GeSi₅ (No. 12) / GGA-PBEsol / lattice constant a 14.39 Å / lattice constant b 3.860 Å / lattice constant c 9.231 Å / β of the conventional cell 106.0 °
AsEuPZn₂ (No. 156), (11-20) facet, 4.1-Å-thick slab / r2SCAN meta-GGA / ionization potential 3.41 eV
Hf₃S₆Se₂Sn, 2D sheet / GGA-PBEsol / energy of mixing from Sn2S3Se and Hf2S3Se as such sheets 42.76 meV/atom
CaCl2 (Fm-3m), neutral O interstitial, 24-atom cell, Cl-rich / BLYP (remark: doubtful: it includes the strain energy of another functional's geometry) / formation energy 1.00 eV
O₄TaY (No. 4) / GGA-PBEsol (remark: doubtful: it includes the strain energy of another functional's geometry) / formation energy -3.27 eV/atom [measured: O4TaY (M' monoclinic, P2/c): formation enthalpy = -2067 kJ/mol, or -3.571 eV/atom (powder, 298 K, oxide melt solution calorimetry with literature oxide enthalpies)]
TiPtNiAl3 (Amm2) / SevenNet-l3i5 (machine-learned potential) (remark: doubtful: it relaxed to a cell whose proportions differ from the given one's by over 8%) / shear modulus (Hill average) 44.03 GPa / Young's modulus (Hill average) 119.9 GPa / Poisson's ratio (Hill average) 0.362 / longitudinal speed of sound in a polycrystal 5.223 km/s / transverse speed of sound in a polycrystal 2.431 km/s / elastic Debye temperature 336.4 K
HfSnS4 (P3m1), Zr substituting for Hf, 1 in 4 / r2SCAN+D3(BJ) / lattice constant a 3.646 Å / lattice constant c 11.88 Å / mean distance from the doped site to its 6 nearest neighbours 2.562 Å / change in volume per atom 0.254 %
zincblende GaN (No. 216), (110) facet, 9.7-Å-thick slab / GGA-PBE / ionization potential 5.76 eV [measured: GaN (P63mc): ionisation energy = 7.5 eV (p-type; sum of electron affinity and band gap)]
Hf₂S₆Sn (No. 12), 2D sheet, 2-layer stack / rev-vdW-DF2 / electron effective mass 0.47 m_e
BrCl₅HfZr (No. 8) / rVV10 / density of states within about 0.4 eV of the Fermi level 0.304 states/eV per atom
CdF₆Sn (No. 148), with +1.2% equibiaxial strain applied parallel to (0001) / GGA-PBEsol / lattice constant a 5.410 Å / lattice constant c 14.69 Å [measured: unstrained CdF6Sn (R-3): a = 5.37, c = 14.47 Å (diffraction)]
AlN₄ScY₂ (No. 166), neutral antisite Y on the Sc sublattice, periodic cell with 32 atoms / DFT-LDA / mean outward shift of the defect site's first shell of neighbours 0.060 Å / largest shift of a host atom 0.061 Å
Ga₄Se₃Te (No. 10), 2D sheet, 1-layer slab / PBE+D3(BJ) / mean distance to the nearest neighbour 2.491 Å / height between the outermost atoms 5.003 Å / lattice constant a 3.860 Å / lattice constant b 6.659 Å
InO₃Sc (No. 155) / PBE0 / calculated band gap 5.26 eV
Ir4ZnAlB4 (C2/m) / GGA-PBE / density of states within about 0.2 eV of the Fermi level 0.220 states/eV per atom
Al4Se3S (P3m1), Sn substituting for Al (site 3 of 4), 1 in 16 / PBE+D3 (remark: doubtful: it includes the strain energy of another functional's geometry) / substitution energy 1.64 eV